First-principles data

| crystal | space group | case | functional | remark | result | observed |
|---|---|---|---|---|---|---|
| As1 Sb1 Te3 | C2/m | - | r2SCAN+D3(BJ) | - | shear modulus (Hill average) 19.93 GPa; Young's modulus (Hill average) 49.14 GPa; Poisson's ratio (Hill average) 0.233 | - |
| Ag5In2 | P-1 | - | PET-OMat-S (machine-learned potential) | - | shear modulus (Hill average) 9.73 GPa; Young's modulus (Hill average) 27.85 GPa; Poisson's ratio (Hill average) 0.431; longitudinal speed of sound in a polycrystal 2.917 km/s; transverse speed of sound in a polycrystal 1.017 km/s; elastic Debye temperature 128.1 K | - |
| Cu2SnSb | Amm2 | - | PET-OMat-S (machine-learned potential) | - | shear modulus (Hill average) 22.53 GPa; Young's modulus (Hill average) 61.35 GPa; highest zone-centre vibration of the computed cell 174.9 cm⁻¹; Poisson's ratio (Hill average) 0.361; longitudinal speed of sound in a polycrystal 3.580 km/s; transverse speed of sound in a polycrystal 1.668 km/s | - |
| RbLiHfF6 | P312 | on the lattice of RbLiTiF6 | PBEsol | - | shear modulus (Hill average) 13.55 GPa; Young's modulus (Hill average) 36.33 GPa; elastic constant C11 62.42 GPa; elastic constant C12 33.34 GPa; elastic constant C13 27.48 GPa | - |
| La1 Ru1 Zn4 | F$\bar{4}$3m | - | PET-OMAD-S (machine-learned potential) | - | shear modulus (Hill average) 26.24 GPa; Young's modulus (Hill average) 72.80 GPa; elastic constant C11 151.2 GPa; elastic constant C12 85.77 GPa; elastic constant C44 22.62 GPa; Poisson's ratio (Hill average) 0.387 | - |
| Al4 Bi1 P3 | I$\bar{4}$2m | - | GFN1-xTB (tight binding) | - | shear modulus (Hill average) 26.14 GPa; Young's modulus (Hill average) 68.00 GPa; elastic constant C11 81.15 GPa; elastic constant C12 44.97 GPa; elastic constant C13 44.50 GPa; elastic constant C33 80.89 GPa | - |
| Cd1 Pb2 S5 Sn2 | R$\bar{3}$m | - | PET-OMat-S (machine-learned potential) | - | shear modulus (Hill average) 8.85 GPa; Young's modulus (Hill average) 25.21 GPa; elastic constant C11 68.20 GPa; elastic constant C12 52.61 GPa; elastic constant C13 44.01 GPa; elastic constant C33 80.01 GPa | - |
| FeCo2Pd | P3m1 | - | PET-OMat-S (machine-learned potential) | - | shear modulus (Hill average) 44.97 GPa; Young's modulus (Hill average) 122.2 GPa; elastic constant C11 228.8 GPa; elastic constant C12 117.7 GPa; elastic constant C13 80.03 GPa; elastic constant C33 278.9 GPa | - |
| Ge6 Hf1 Ni6 | P6/mmm | - | MACE-MPA-0 (machine-learned potential) | - | shear modulus (Hill average) 71.33 GPa; Young's modulus (Hill average) 184.8 GPa; elastic constant C11 236.1 GPa; elastic constant C12 99.88 GPa; elastic constant C13 89.43 GPa; elastic constant C33 336.6 GPa | - |
| Hf1 N1 | P6$_{3}$/mmc | initial structure: NiAs type | MACE-MPA-0 (machine-learned potential) | - | shear modulus (Hill average) 124.0 GPa; Young's modulus (Hill average) 320.6 GPa; elastic constant C11 468.3 GPa; elastic constant C12 148.6 GPa; elastic constant C13 164.4 GPa; elastic constant C33 427.5 GPa | Hf1 N1 (cubic, Fm-3m): shear modulus 202 GPa; Hf1 N1 (fcc, Fm-3m): Young's modulus 530 GPa |
| Al1 Ir6 Mg5 | Immm | - | PET-OMat-S (machine-learned potential) | - | shear modulus (Hill average) 80.95 GPa; Young's modulus (Hill average) 206.2 GPa; Poisson's ratio (Hill average) 0.273; longitudinal speed of sound in a polycrystal 4.629 km/s; transverse speed of sound in a polycrystal 2.585 km/s; elastic Debye temperature 348.4 K | - |
| Be2 S1 Se4 Zn3 | I$\bar{4}$m2 | - | PET-MAD-S 1.6 (machine-learned potential) | - | shear modulus (Hill average) 39.67 GPa; Young's modulus (Hill average) 99.93 GPa; elastic constant C11 127.0 GPa; elastic constant C12 26.87 GPa; elastic constant C13 52.16 GPa; elastic constant C33 107.1 GPa | - |
| Ga1 Ge1 K1 O4 | I$\bar{4}$ | - | MACE-MPA-0 (machine-learned potential) | - | shear modulus (Hill average) 23.27 GPa; Young's modulus (Hill average) 59.74 GPa; elastic constant C11 102.2 GPa; elastic constant C12 23.58 GPa; elastic constant C13 33.04 GPa; elastic constant C33 49.80 GPa | - |
| Cu1 Hf1 | Pm$\bar{3}$m | - | SevenNet-l3i5 (machine-learned potential) | - | shear modulus (Hill average) 33.64 GPa; Young's modulus (Hill average) 93.15 GPa; elastic constant C11 160.7 GPa; elastic constant C12 121.5 GPa; elastic constant C44 48.31 GPa; Poisson's ratio (Hill average) 0.385 | - |
| Pb1 Se1 Sn1 Te1 | P2/m | - | PBEsol | - | shear modulus (Hill average) 28.51 GPa; Young's modulus (Hill average) 71.62 GPa; Poisson's ratio (Hill average) 0.256; longitudinal speed of sound in a polycrystal 3.433 km/s; transverse speed of sound in a polycrystal 1.966 km/s; elastic Debye temperature 209.4 K | Pb1 Se1 Sn1 Te1 (alloy, Fm-3m): Debye temperature 180 K (from elastic constants, from measured sound speeds) |
| Cu3 In2 Pd2 | C2/m | same cell size and shape as Pd$_{2}$Au$_{3}$In$_{2}$ | MACE-MPA-0 (machine-learned potential) | - | shear modulus (Hill average) 10.74 GPa; Young's modulus (Hill average) 29.07 GPa; Poisson's ratio (Hill average) 0.353; longitudinal speed of sound in a polycrystal 2.392 km/s; transverse speed of sound in a polycrystal 1.141 km/s; elastic Debye temperature 145.2 K | - |
| Mn1 Ni5 | Imm2 | - | PET-OMat-S (machine-learned potential) | not the ground state | shear modulus (Hill average) 76.16 GPa; Young's modulus (Hill average) 183.4 GPa; highest zone-centre vibration of the computed cell 287.8 cm⁻¹; Poisson's ratio (Hill average) 0.204; longitudinal speed of sound in a polycrystal 4.857 km/s; transverse speed of sound in a polycrystal 2.961 km/s | - |
| Al4 Au1 Ni1 | P3m1 | - | PET-OMat-S (machine-learned potential) | - | shear modulus (Hill average) 32.69 GPa; Young's modulus (Hill average) 88.99 GPa; elastic constant C11 125.5 GPa; elastic constant C12 83.32 GPa; elastic constant C13 90.08 GPa; elastic constant C33 214.0 GPa | - |
| Au1 Co1 S2 | R$\bar{3}$m | - | LDA | - | shear modulus (Hill average) 38.57 GPa; Young's modulus (Hill average) 105.8 GPa; elastic constant C11 178.0 GPa; elastic constant C12 83.53 GPa; elastic constant C13 105.0 GPa | - |
| Lu4FeZn3 | P4/mmm | - | PET-OMat-S (machine-learned potential) | - | shear modulus (Hill average) 34.73 GPa; Young's modulus (Hill average) 87.89 GPa; elastic constant C11 105.5 GPa; elastic constant C12 34.84 GPa; elastic constant C13 45.98 GPa; elastic constant C33 97.02 GPa | - |
| Au5 Sr1 | P6/mmm | - | PET-OMat-S (machine-learned potential) | - | shear modulus (Hill average) 18.99 GPa; Young's modulus (Hill average) 53.09 GPa; elastic constant C11 104.3 GPa; elastic constant C12 65.45 GPa; elastic constant C13 81.57 GPa; elastic constant C33 134.4 GPa | - |
| In4Al2NAs5 | P3m1 | - | PBEsol | - | shear modulus (Hill average) 27.39 GPa; Young's modulus (Hill average) 72.14 GPa; elastic constant C11 100.4 GPa; elastic constant C12 47.88 GPa; elastic constant C13 40.86 GPa; elastic constant C33 132.8 GPa | - |
| Au1 Pd9 Sn2 | P4/mmm | - | PET-OMat-S (machine-learned potential) | - | shear modulus (Hill average) 40.27 GPa; Young's modulus (Hill average) 110.7 GPa; elastic constant C11 176.6 GPa; elastic constant C12 132.8 GPa; elastic constant C13 132.5 GPa; elastic constant C33 178.4 GPa | - |
| Cs2 S4 Sr1 Zn2 | C2/m | - | r2SCAN | - | shear modulus (Hill average) 17.62 GPa; Young's modulus (Hill average) 43.83 GPa; Poisson's ratio (Hill average) 0.244; longitudinal speed of sound in a polycrystal 3.601 km/s; transverse speed of sound in a polycrystal 2.096 km/s | - |